Li2PtAl [F-43m] was studied in PBEsol, where its volume equals 13.4 Å³/atom. Experimentally, Li2PtAl (F-43m) has a volume of 13.47 Å³/atom (diffraction).